crystal & symmetry & case & theory & remark & result & measured \\
\hline
PbSi$_3$C$_2$Ge$_2$ & P3m1, trigonal & - & GFN1-xTB (tight binding) & - & lowest optical phonon at the zone centre (negative if imaginary) 31.66 cm⁻¹ & - \\
GeSSe & Cc, monoclinic & -3% uniaxial strain along [001] & GW (G0W0 from PBE) & - & theoretical smallest direct gap 3.118 eV & - \\
MgMn$_5$S$_3$Se$_3$ & P3m1, trigonal & +3% biaxial strain in the (10-10) plane, other dimensions held & PBE & - & net moment 2.08 μB per atom & - \\
RhIr$_5$Al$_6$ & P4/mmm, tetragonal & - & MACE-MPA-0 (machine-learned potential) & without LO-TO splitting & top optical phonon 402 cm⁻¹ & - \\
PbSnSTe & P4/mmm, tetragonal & - & LDA & - & volume 28.1 Å³ per atom & - \\
Sn$_2$S$_2$SeTe & P3m1, trigonal & +1% biaxial strain in the (0001) plane & PBE+D3(BJ) & - & volume 25.5 Å³ per atom & - \\
NbTiN & Pmn2$_1$, orthorhombic & on the lattice of HfTiN & r2SCAN & - & density of states within about 0.2 eV of the Fermi level 0.591 states/eV per atom & - \\
GeC3Si6 & Cm & +2% biaxial strain in the (001) plane, other dimensions held & PET-OMat-S (machine-learned potential) & - & energy relative to the unstrained cell 10.02 meV/atom; mean in-plane stress, positive in tension 5.344 GPa & - \\
Y$_2$ZnO$_4$ & R3m, rhombohedral & -4.5% biaxial strain in the (11-20) plane & PBE & - & strain normal to the (11-20) plane 5.232 % & - \\
Co$_2$AgAu & P$\bar{6}$m2, hexagonal & +0.75% uniaxial strain along [1-100] & MACE-MPA-0 (machine-learned potential) & - & energy relative to the unstrained cell 0.348 meV/atom; uniaxial stress, positive in tension 1.000 GPa & - \\
Fe$_6$CoNi & Amm2, orthorhombic & -0.5% biaxial strain in the (001) plane & PBEsol & - & net moment 2.13 μB per atom & - \\
bismuth monotelluride (BiTe) & R$\bar{3}$m, rhombohedral & +1.5% biaxial strain in the (0001) plane & PBE & - & density of states within about 0.2 eV of the Fermi level 0.612 states/eV per atom & - \\
Y$_3$Sn$_6$N$_{11}$ & P4bm, tetragonal & on the lattice of Y3Ge6N11 & PBEsol & - & mean distance to the nearest neighbour 2.020 Å; mean distance from the Sn site to its 4 nearest neighbours 1.998 Å & - \\
AlCu & R$\bar{3}$m, rhombohedral & on the lattice of PtCu & PBEsol & - & mean distance to the nearest neighbour 2.634 Å; mean distance from the Al site to its 12 nearest neighbours 2.667 Å & - \\
ScAuGe & F$\bar{4}$3m, cubic & - & PET-OMat-S (machine-learned potential) & - & volume 20.7 Å³ per atom & ScAuGe (P63mc): volume 18.34 Å³/atom (diffraction) \\
elemental silicon (Si) & Ia$\bar{3}$, cubic & - & CHGNet 0.3.0 (machine-learned potential) & - & volume 18.9 Å³ per atom & volume 18.26 Å³/atom (diffraction) \\
VWO$_5$ & Pmn2$_1$, orthorhombic & spins ferromagnetic & r2SCAN & - & net moment 0.14 μB per atom & - \\
CdZnSn$_2$O$_6$ & R3, rhombohedral & - & SevenNet-l3i5 (machine-learned potential) & without LO-TO splitting & top optical phonon 581 cm⁻¹ & - \\
zirconium silicon sulfide (ZrSiS) & P4/nmm, tetragonal & +1.6% biaxial strain in the (110) plane & r2SCAN & - & volume 17.5 Å³ per atom & unstrained ZrSiS (P4/nmm): volume 16.95 Å³/atom (diffraction) \\
BiSb3Se2Te4 & Cm & +1.6% biaxial strain in the (001) plane & PBEsol & - & energy relative to the unstrained cell 2.511 meV/atom; mean in-plane stress, positive in tension 0.810 GPa & - \\
CuInSn$_2$O$_6$ & Pmm2, orthorhombic & -1.2% uniaxial strain along [001] & PBEsol & - & net moment 0.02 μB per atom & - \\
RuCoNiGe$_6$ & P3m1, trigonal & - & MACE-MPA-0 (machine-learned potential) & - & lowest optical phonon at the zone centre (negative if imaginary) 53.45 cm⁻¹ & - \\
W2Co2CuAl3 & Pmmm & +1.5% biaxial strain in the (100) plane & PBE & - & volume 13.6 Å³ per atom & - \\
YPt2Sn2 & I4/mmm & - & PET-OMat-S (machine-learned potential) & - & volume 22.6 Å³ per atom & - \\
barium zirconium trisulfide (BaZrS$_3$) & P6$_3$/mmc, hexagonal & - & PET-OMat-S (machine-learned potential) & without LO-TO splitting & top optical phonon 354 cm⁻¹ & - \\
LaFe$_5$ & P6/mmm, hexagonal & - & r2SCAN & - & density of states within about 0.2 eV of the Fermi level 0.858 states/eV per atom; spin polarisation near the Fermi level -66.74 %; largest spin moment on one atom 2.729 μB & - \\
ReO3-type tungstic oxide & - & - & PET-OMat-S (machine-learned potential) & without LO-TO splitting & top optical phonon 620 cm⁻¹ & - \\
IrAg$_3$N & Pm$\bar{3}$m, cubic & - & PBEsol & - & density of states within about 0.2 eV of the Fermi level 0.775 states/eV per atom & - \\
TiRhCoAl & Pmmm & - & PBEsol & - & lattice constant a 2.980 Å; lattice constant b 4.140 Å; lattice constant c 4.209 Å; density 7.568 g/cm³; mean distance to the nearest neighbour 2.550 Å & - \\
rocksalt calcium monotelluride & - & - & PBEsol & - & mean electronic relative permittivity 6.870; long-wavelength refractive index (mean over directions) 2.621; birefringence (extraordinary less ordinary index) 0.000 & - \\
Co3Pt2Cu3Al8 & Pmm2 & - & LDA & doubtful: the smearing may have much effect on the result & spin polarisation near the Fermi level 0.32 %; largest spin moment on one atom 0.134 μB & - \\
B$_3$AlN$_2$P$_2$ & P3m1, trigonal & - & PET-OMat-S (machine-learned potential) & - & bulk modulus 172 GPa & - \\